Computed values

* RuFe (Pm-3m, no. 221): DFT-PBE mass density 10.05 g/cm^3, average nearest-neighbour interatomic distance 2.564 angstrom, lattice parameter a 2.960 angstrom, minimum pair distance r<sub>min</sub> around Ru sites 2.564 angstrom
* Mn<sub>3</sub>S<sub>4</sub> (Fd-3m, no. 227): DFT-PBE (remark: not the ground state) mass density 3.749 g/cm^3, average nearest-neighbour interatomic distance 2.379 angstrom, lattice parameter a 10.13 angstrom, mean first-shell distance at the Mn site 2.420 angstrom
* MgIrSb<sub>2</sub> (R3m, no. 160): DFT-PBE mass density 6.453 g/cm^3, average nearest-neighbour interatomic distance 2.604 angstrom, lattice parameter a 4.360 angstrom, unit-cell parameter c 21.57 angstrom, mean first-shell distance at the Sb site 2.665 angstrom
* AlB2-type tungsten diboride (P6/mmm, no. 191): DFT-r2SCAN mass density 12.97 g/cm^3, average nearest-neighbour interatomic distance 1.964 angstrom, lattice parameter a 3.012 angstrom, unit-cell parameter c 3.348 angstrom, ⟨d<sub>NN</sub>⟩ (W site, 12-fold coordination) 2.414 angstrom [observed: a = 3.02, c = 3.05 Å (AlB2 type); WB2 (hexagonal): density = 12.75 g/cm³]
* rhombohedral BiAlO<sub>3</sub>: DFT-PBE mass density 8.237 g/cm^3, average nearest-neighbour interatomic distance 1.982 angstrom, lattice parameter a 5.424 angstrom, unit-cell parameter c 13.48 angstrom, ⟨d<sub>NN</sub>⟩ (Al site, 6-fold coordination) 1.948 angstrom [observed: density = 8.201 g/cm³ (perovskite, from unit-cell volume), a = 5.375, c = 13.391 Å (powder)]
* BiPbGeTaO<sub>6</sub> (F-43m, no. 216): DFT-PBE mass density 8.151 g/cm^3, average nearest-neighbour interatomic distance 2.224 angstrom, lattice parameter a 8.545 angstrom, ⟨d<sub>NN</sub>⟩ (Bi site, 6-fold coordination) 2.286 angstrom
* PbGeSi10 (Cm): DFT-PBE mass density 3.514 g/cm^3, average nearest-neighbour interatomic distance 2.383 angstrom, lattice parameter a 20.64 angstrom, b 3.957 angstrom, unit-cell parameter c 6.879 angstrom, angle β between the conventional lattice vectors a and c 109.4 °
* PbSi2C2Sn (P3m1): DFT-PBEsol mass density 6.801 g/cm^3, average nearest-neighbour interatomic distance 2.107 angstrom, lattice parameter a 3.139 angstrom, unit-cell parameter c 11.62 angstrom, ⟨d<sub>NN</sub>⟩ (Pb site, 10-fold coordination) 3.315 angstrom
* Ag<sub>3</sub>Ge (Pm-3m, no. 221): DFT-PBE mass density 9.193 g/cm^3, average nearest-neighbour interatomic distance 2.936 angstrom, lattice parameter a 4.152 angstrom, ⟨d<sub>NN</sub>⟩ (Ag site, 12-fold coordination) 2.936 angstrom
* AsSbSe<sub>2</sub>Te (R3m, no. 160): PBE+D3(BJ) mass density 6.229 g/cm^3, average nearest-neighbour interatomic distance 2.780 angstrom, lattice parameter a 3.984 angstrom, unit-cell parameter c 28.06 angstrom, ⟨d<sub>NN</sub>⟩ (As site, 6-fold coordination) 2.811 angstrom
* murdochite-type Ni<sub>6</sub>MnO<sub>8</sub>, uniaxial strain ∥ [110]: -1%: DFT-PBE (remark: not the ground state) mass density 6.028 g/cm^3, average nearest-neighbour interatomic distance 2.009 angstrom, min. Ni–1NN distance 2.090 angstrom, largest Ni–ligand distance in the first coordination shell 2.116 angstrom, mean transverse normal strain 0.347 %
* BiI (bismuth monoiodide) (F-43m, no. 216): PBE+D3(BJ) mass density 5.428 g/cm^3, average nearest-neighbour interatomic distance 3.220 angstrom, lattice parameter a 7.435 angstrom, minimum pair distance r<sub>min</sub> around Bi sites 3.220 angstrom